formula  space group  system  method  calculated energy band gap [eV]  expt.
CaLaPdAu  F-43m, #216  (1 1 0)-oriented surface, 10.2-Å-thick slab  hybrid DFT (HSE06)  0.0  -
ordered In0.75Ga0.25As  P3m1, #156  (11-20)-oriented surface, 8.4-Å-thick slab  HISS+SOC  1.9  bulk In0.75Ga0.25As (alloy, F-43m): band gap 0.57 eV (13 K, photoluminescence)
Cu2HfAs2  P-3m1, #164  -  hybrid DFT (HSE06)  0.0  -
Ta2NbP3  R32, #155  -  hybrid DFT (HSE06)  0.0  -
Hf2Mo3Ge4  P21/c  (100) surface, 12.8 Å film  r²SCAN+D3(BJ)  0.0  -
CsK2I3  P-3m1, #164  -  hybrid DFT (HSE06)  4.8  -
Cd3Zn2S3Te2  Cm, #8  (0 1 0)-oriented surface, 4.2-Å-thick slab  vdW-DF2  2.0  -
MnFe2Ni  P4mm, #99  -  HISS  0.0  -
Si3C  P-6m2, #187  -  hybrid DFT (HSE06)  0.0  -
TiAlV2C4  C2/m, #12  -  DFT (r2SCAN)  0.0  -
HfTiAuCu  P4mm, #99  (1 1 0)-oriented surface, 11.6-Å-thick slab  DFT (r2SCAN)  0.0  -
AlInGa6Te6S2  Cm, #8  -  rev-vdW-DF2  0.4  -